DFT results

Formula	Space group	Functional	Volume in the random-phase approximation [A^3/atom]	experiment
3C-SiC	F-43m	the RPA on the volume (on PBEsol's orbitals)	10.44	volume 10.35 Å³/atom (diffraction)
chalcopyrite CuAlS2	I-42d	the RPA on the volume (on PBEsol's orbitals)	18.55	volume 18.57 Å³/atom (diffraction)